{"compound": "Fe₅Rh", "space_group": "C2/m, no. 12", "system": "(100) slab, film 12.9 angstroms in thickness", "method": "r2SCAN+rVV10", "density of states N(E) averaged over approximately EF ± 0.2 eV [states/eV per atom]": 0.533, "spin polarization around the Fermi energy [%]": -50.90, "highest spin magnetic moment among all atomic sites [μ_B]": 3.284}
{"compound": "IrSn", "space_group": "P-3m1", "system": "Be substituting for Sn, 1 in 18", "method": "PET-OMat-S (machine-learned potential)", "energy of substitution [eV]": 1.21}
{"compound": "Mg2STe", "space_group": "I-42d", "system": "(110) surface, 8.6 Å film", "method": "MS1", "ionization potential [eV]": 5.98}
{"compound": "HfPt₆Cu", "space_group": "P4/mmm, no. 123", "method": "PBEsol", "density of states N(E) averaged over approximately EF ± 0.4 eV [states/eV per atom]": 0.768}
{"compound": "Na₂YTlBr₆", "space_group": "R3, no. 146", "system": "neutral vacancy on the bromine sublattice (V(Br)) (site 1 of 2), 40-atom supercell", "method": "r2SCAN", "net spin magnetization integrated over the cell [μ_B]": 1, "highest spin magnetic moment among all atomic sites [μ_B]": 0.164}
{"compound": "TaPt₂Se₃Te₃", "space_group": "Cm, no. 8", "method": "MACE-MPA-0 (machine-learned potential)", "G_VRH [GPa]": 13.78, "E_VRH [GPa]": 35.83, "Poisson's ratio νH in the Hill approximation": 0.300, "polycrystalline P-wave velocity [km s⁻¹]": 2.424, "vt (polycrystal) [km s⁻¹]": 1.296, "θD^el [K]": 144.1}
{"compound": "Fe₅Co₃B₄", "space_group": "Cm, no. 8", "system": "manganese at the iron position (Mn(Fe)) (site 4 of 5), sublattice concentration 1/15", "method": "r2SCAN", "density of states N(E) averaged over approximately EF ± 0.4 eV [states/eV per atom]": 0.531, "spin polarization around the Fermi energy [%]": -50.21, "net spin magnetization integrated over the cell [μ_B]": 47.73, "highest spin magnetic moment among all atomic sites [μ_B]": 2.745}
{"compound": "L12 YPd3", "space_group": "Pm-3m", "system": "neutral Y vacancy, 32-atom cell", "method": "r2SCAN+D3(BJ)-ATM", "density of states N(E) averaged over approximately EF ± 0.4 eV [states/eV per atom]": 0.686}
{"compound": "Ca2PdH4", "space_group": "I4/mmm", "method": "PET-OMAD-S (machine-learned potential)", "elastic modulus C11 [GPa]": 92.25, "elastic modulus C12 [GPa]": 25.62, "elastic modulus C13 [GPa]": 29.47, "elastic modulus C33 [GPa]": 82.17, "elastic modulus C44 [GPa]": -4.68}
{"compound": "cubic barium stannate", "space_group": "Pm-3m, no. 221", "system": "gallium at the tin position (Ga(Sn)), sublattice concentration 1/8", "method": "HSE06", "remark": "doubtful: the moment doesn't fit the electron count, so bands are partly filled on this k-mesh", "calculated maximum gap around the Fermi energy [eV]": 2.396, "calculated electronic gap between occupied and empty levels [eV]": 0.000, "net spin magnetization integrated over the cell [μ_B]": 0.500, "highest spin magnetic moment among all atomic sites [μ_B]": 0.081, "experimental value": "undoped BaSnO3 (cubic perovskite, Pm-3m): band gap = 2.95 eV (single crystal, optical transmission)"}
{"compound": "Zr₁₀Si₇", "space_group": "P-31m, no. 162", "system": "neutral carbon interstitial (Cᵢ), 34-atom supercell", "method": "PBEsol", "density of states N(E) averaged over approximately EF ± 0.4 eV [states/eV per atom]": 0.594}
{"compound": "Cu3SbS4", "space_group": "Pmn21", "system": "As substituting for S (site 2 of 3), 1 in 16", "method": "r2SCAN", "lattice constant a [Å]": 7.550, "b [Å]": 6.556, "length of lattice vector c [Å]": 6.299, "average nearest-neighbor distance at the 4-coordinate dopant site [Å]": 2.392, "relative change in mean atomic volume [%]": 0.703}
{"compound": "Ge₂SiC", "space_group": "Pm, no. 6", "system": "neutral vacancy on the germanium sublattice (V(Ge)) (site 2 of 6), supercell size: 24 atoms, reference: pure elements", "method": "r2SCAN", "E_f [eV]": 0.76}
{"compound": "TiAg₃Zn₁₂", "space_group": "P4/mmm, no. 123", "system": "indium at the silver position (In(Ag)) (site 1 of 2), sublattice concentration 1/6", "method": "r2SCAN+SOC", "remark": "doubtful: it includes the strain energy of another functional's geometry", "energy of substitution [eV]": 0.87}
{"compound": "Rb₂As₃", "space_group": "Fmmm, no. 69", "method": "WC", "calculated maximum gap around the Fermi energy [eV]": 0.415, "calculated electronic gap between occupied and empty levels [eV]": 0.415}
{"compound": "beta-Nb2C", "space_group": "P-31m", "system": "Sn substituting for Nb, 1 in 18", "method": "MS-PBEl", "remark": "doubtful: it includes the strain energy of another functional's geometry", "energy of substitution [eV]": 3.07}
{"compound": "SrGaBi", "space_group": "Pnma", "method": "HSE06", "remark": "doubtful: it includes the strain energy of another functional's geometry", "heat of formation [eV per atom]": -0.63}
{"compound": "BaSn₂O₃", "space_group": "Cmcm, no. 63", "method": "PBEsol", "harmonic mean of the directional hole effective masses [m₀]": 0.285}
{"compound": "RuO2", "space_group": "Pa-3", "method": "r2SCAN+SOC", "density of states N(E) averaged over approximately EF ± 0.4 eV [states/eV per atom]": 0.514}
{"compound": "HfZrCS", "space_group": "P-6m2, no. 187", "system": "fluorine at the sulfur position (F(S)) (next to 6 Hf), sublattice concentration 1/8", "method": "HSE06", "energy of substitution [eV]": 0.42}
{"compound": "LaSc₃I₄Br₄", "space_group": "Cm, no. 8", "method": "r2SCAN+D3(BJ)", "D_calc [g cm⁻³]": 4.763, "mean NN distance [Å]": 2.831, "lattice constant a [Å]": 13.78, "b [Å]": 8.001, "length of lattice vector c [Å]": 9.708, "interaxial angle β in the conventional cell [deg]": 134.2}
{"compound": "ordered Ta₀.₅Nb₀.₅C", "space_group": "R3m, no. 160", "method": "PET-OMAD-S (machine-learned potential)", "remark": "without LO-TO splitting", "highest Γ-point phonon frequency [cm⁻¹]": 715}
{"compound": "InGa₂As₃", "space_group": "P-4m2, no. 115", "system": "neutral indium on the gallium site (In(Ga)) (site 2 of 3), supercell size: 24 atoms, reference: pure elements", "method": "PBEsol+D3", "remark": "doubtful: it includes the strain energy of another functional's geometry", "E_f [eV]": 0.27}
{"compound": "HgSnBi₂", "space_group": "Fm-3m, no. 225", "system": "gallium at the tin position (Ga(Sn)), sublattice concentration 1/8", "method": "optPBE-vdW", "density of states N(E) averaged over approximately EF ± 0.4 eV [states/eV per atom]": 0.619}